[PBEsol] trigonal Al₂GaN₃ (P3̄m1, No. 164), ε_biax = +2.4% in the (101̄0) plane: lowest optical-branch frequency at the BZ center (negative for an imaginary mode) = 129.7 1/cm, mean clamped-ion dielectric constant = 6.132, polarization-averaged long-wavelength refractive index = 2.476; vs measured: Al2GaN3 (alloy, P63mc): refractive index 2.211 (film, along c, prism coupling at 632.8 nm)
[PBEsol] 2H-GeSi: lowest optical-branch frequency at the BZ center (negative for an imaginary mode) = 68.30 1/cm
[PET-OMAD-S (machine-learned potential)] rhombohedral S₃Sn₄Te (R3̄m, No. 166): lowest optical-branch frequency at the BZ center (negative for an imaginary mode) = 27.74 1/cm
[PBE] Hg4SeTe3 (P-43m), -2.4% uniaxial strain along [111]: lowest optical-branch frequency at the BZ center (negative for an imaginary mode) = 13.92 1/cm
[MACE-MPA-0 (machine-learned potential)] tetragonal CuIrTi₂ (P4/mmm, No. 123): lowest optical-branch frequency at the BZ center (negative for an imaginary mode) = 92.25 1/cm
[PBEsol] AgBeAs (P63/mmc) (remark: doubtful): lowest optical-branch frequency at the BZ center (negative for an imaginary mode) = 40.71 1/cm
[LDA] NiAs-type aluminum monophosphide, ε_biax = +1% in the (0001) plane: lowest optical-branch frequency at the BZ center (negative for an imaginary mode) = 182.0 1/cm
[MACE-MPA-0 (machine-learned potential)] cubic FeMn₂Sb (F4̄3m, No. 216): lowest optical-branch frequency at the BZ center (negative for an imaginary mode) = 151.2 1/cm
[GFN1-xTB (tight binding)] trigonal As₂Ga₄PSb (P3m1, No. 156): lowest optical-branch frequency at the BZ center (negative for an imaginary mode) = 29.68 1/cm
[PET-OMat-S (machine-learned potential)] rhombohedral InN₂Sc (R3̄m, No. 166), ε_biax = -3.6% in the (0001) plane: lowest optical-branch frequency at the BZ center (negative for an imaginary mode) = 138.4 1/cm
[PET-MAD-S 1.6 (machine-learned potential)] rhombohedral Ge₅Pb₂Si₃ (R3m, No. 160): lowest optical-branch frequency at the BZ center (negative for an imaginary mode) = 22.77 1/cm
[SevenNet-0 (machine-learned potential)] orthorhombic GePt₄Si (Pmn2₁, No. 31) (remark: doubtful: it relaxed to a cell whose proportions differ from the given one's by over 8%): lowest optical-branch frequency at the BZ center (negative for an imaginary mode) = 24.65 1/cm
[PBE+D3] hexagonal CdS (cadmium monosulfide) (P6₃mc, No. 186), in the unit cell of CdSe: lowest optical-branch frequency at the BZ center (negative for an imaginary mode) = 45.37 1/cm
[PBEsol] YBiSbO4Br (I4/mmm), +1.5% biaxial strain in the (001) plane, other dimensions held: lowest optical-branch frequency at the BZ center (negative for an imaginary mode) = 58.00 1/cm
[PET-MAD-S 1.6 (machine-learned potential)] monoclinic C₂Ge₂PbSi₃ (Cm, No. 8): lowest optical-branch frequency at the BZ center (negative for an imaginary mode) = 35.75 1/cm
[PBEsol] WSe2, sheet: lowest optical-branch frequency at the BZ center (negative for an imaginary mode) = 160.3 1/cm